Computed values

Within PBEsol, Si: silicon with 2 P added and 3 Si removed, in charge state +1, structure 0a586d is found to have a relative energy (starting structure = 0) of -0.46 eV.
A V(Br) center in K2SrBr3Cl (Pnnm, no. 58) was studied in the study of a defect in DD-RSH-CAM (on r2SCAN's structures), where its defect acceptor ionization energy E_A − E_V from DD-RSH-CAM equals 6.89 eV, its DD-RSH-CAM energy separation between the deepest defect level and the nearer of the VBM and CBM equals 1.70 eV and its anion-vacancy donor transition level below E_C calculated with DD-RSH-CAM equals 1.70 eV.
Within PET-MAD, on a structure that it relaxed and DFT didn't, the (210) surface of niobium rhodium phosphide NbRhP (Pnma, no. 62) is found to have an E_ads(H) (MLIP relaxation and energy) of -0.58 eV, an energy of adsorption of CO from a machine-learning force field (MLFF) at the MLFF-relaxed geometry of -1.63 eV and a ΔE_H* − ΔE_CO* (ML potential, structure optimized with the same potential) of 1.06 eV.
Within DFT-PBEsol, TiC/HfO2/SiO2 (t_HfO2 = 1.8 nm, t_SiO2 = 0.7 nm, 1 Sc at cap plane, 3 N at O plane, 4 Hf at contact plane) is found to have a work of separation of 8.51 J/m^2.
Within DFT-r2SCAN, the Os-Ir-Al compound OsIr3Al4 (I4/mmm, no. 139) is found to have a computed E_gap of 0.00 eV.
In the lab, Rb2C2O4 (Pbam) shows a volume of 16.09 Å³/atom (diffraction). Within DFT-r2SCAN, beta-rubidium oxalate is found to have an average volume per atom of 16.1 Å³ per atom.
Within HSE (33% exact exchange) defect energies in mass action, 10^16.62 cm⁻³ Mg-doped GaAs from growth at 600 °C and anion share 0.25 is found to have a log10 of the free hole concentration p in cm⁻³ of 16.61 and a solute supersaturation Δμ of -0.396 eV.
Within r2SCAN+rVV10, the (001) surface of Cs-Pt-Ga-Pb compound CsPt5GaPb2 (P4/mmm, no. 123) is found to have an E_surf of 0.38 J/m^2.
SiMe2(tBu)(N(CC(F)(F)F)CC(F)(F)F), 350 °C was studied in PBE-D3, where its energy of the transition state on the oxide equals 0.79 eV, its reaction energy on oxide equals -0.79 eV and its log₁₀ of the oxide selectivity S_oxide equals 5.29.
Within r2SCAN+U, bismuth cobaltite (Pnma, no. 62) is found to have a theoretical density of 8.90 g/cm³ and a formation energy with respect to competing phases of 101 meV per atom.
sodium yttrium oxide (R-3m, no. 166) was studied in DFT-r2SCAN, where its enthalpy of formation equals -3.06 eV per atom.
the Sc-Ni-Al compound ScNiAl2 (Cmcm, no. 63) was studied in DFT-r2SCAN, where its enthalpy of formation equals -0.69 eV per atom.
lutetium oxychloride (R-3m, no. 166) was studied in r2SCAN+rVV10, where its average volume per atom equals 18.1 Å³ per atom.
Within r2SCAN+rVV10, ThCr2Si2-type LuIr2Si2 is found to have an average volume per atom of 15.9 Å³ per atom.
Mo5B2Sb (I4/mcm, no. 140) was studied in r2SCAN+rVV10, where its theoretical density equals 9.40 g/cm³, its cohesive energy E_c equals 5.80 eV per atom and its total DOS at the Fermi energy equals 0.66 per eV per atom.
SnS, doped with 10^18.3 cm⁻³ Na, grown at 680 °C with anion share 1 was studied in HSE (33% exact exchange) defect energies in mass action, where its log10 of the free hole concentration p in cm⁻³ equals 19.71, its log₁₀ of the concentration of compensating charges in cm⁻³ equals 15.32, its log₁₀ of the solute saturation concentration in cm⁻³ equals 20.18 and its solute supersaturation Δμ equals -0.474 eV.
the cerium iridium antimonide CeIrSb (Pnma, no. 62) was studied in DFT-PBEsol, where its magnetic moment equals 0.00 Bohr magnetons per atom.
the BO2-terminated Ir/BaZrO3 interface at −2% strain with Ti in the interfacial region of the oxide was studied in DFT-PBEsol, where its work of separation equals 3.33 J/m^2.
Within DFT-r2SCAN, the hafnium mercury boride HfHg2B (P-3m1, no. 164) is found to have a magnetic moment of 0.00 Bohr magnetons per atom.
Experiment gives PdP2O6 (Pmna) a volume of 13.41 Å³/atom (diffraction). Within r2SCAN+rVV10, PdP2O6 (Pmna, no. 53) is found to have an average volume per atom of 13.0 Å³ per atom.
the Ir-In-Ga compound Ir5In2Ga4 (I4/mmm, no. 139) was studied in DFT-r2SCAN, where its average volume per atom equals 15.4 Å³ per atom.
InP: InP with 3 P removed, in charge state +1, structure 8e56aa was studied in PBEsol, where its relative energy (starting structure = 0) equals 0.74 eV.
Within PBEsol, BN: monolayer hexagonal BN with 2 O added, and 1 B and 2 N removed, structure 708622 is found to have a relative energy (starting structure = 0) of -2.78 eV.
Ti(SO3)(SO4) (P-3, no. 147) was studied in DFT-r2SCAN, where its magnetic moment equals 0.00 Bohr magnetons per atom.
MnP-type RhSb was studied in DFT-PBEsol, where its magnetic moment equals 0.00 Bohr magnetons per atom.
Within DFT-PBEsol, NaRaAl4O6N (P63mc) is found to have a theoretical density of 4.73 g/cm³.
TaO(PO4) (P4/n) was studied in r2SCAN+rVV10, where its theoretical density equals 5.96 g/cm³, its formation energy with respect to competing phases equals -170 meV per atom and its cohesive energy E_c equals 6.56 eV per atom.
Within DFT-r2SCAN, ZnSbAsO6 (P312, no. 149) is found to have a magnetic moment of 0.00 Bohr magnetons per atom.
Within DFT-r2SCAN, samarium vanadate (I41/a, no. 88) is found to have an enthalpy of formation of -3.26 eV per atom.
potassium dihydrogen vanadate (P21, no. 4) was studied in DFT-r2SCAN, where its energy gain on self-trapping of an excess electron equals 1.60 eV, its self-trapped electron level depth equals 3.53 eV and its depth of the self-trapped electron level on V equals 3.53 eV.
Within r2SCAN+rVV10, the Ba-Ir-Pt-Ga compound Ba2IrPtGa2 (P-6m2, no. 187) is found to have an average volume per atom of 25.9 Å³ per atom.
Measurements on Ru2CrGe (Fm-3m) find an ordered moment of 1.45 μB (Heusler, for Cr, powder neutron diffraction). Within DFT-PBEsol, Heusler Ru2CrGe is found to have a maximum local magnetic moment of 2.08 μB, a saturation magnetisation μ_0M_s of 0.00 T, a spin polarization ratio at the Fermi energy (absolute value) of 0.0 % and an energy gain of the FM state over the most stable alternative spin configuration of -62 meV per magnetic atom.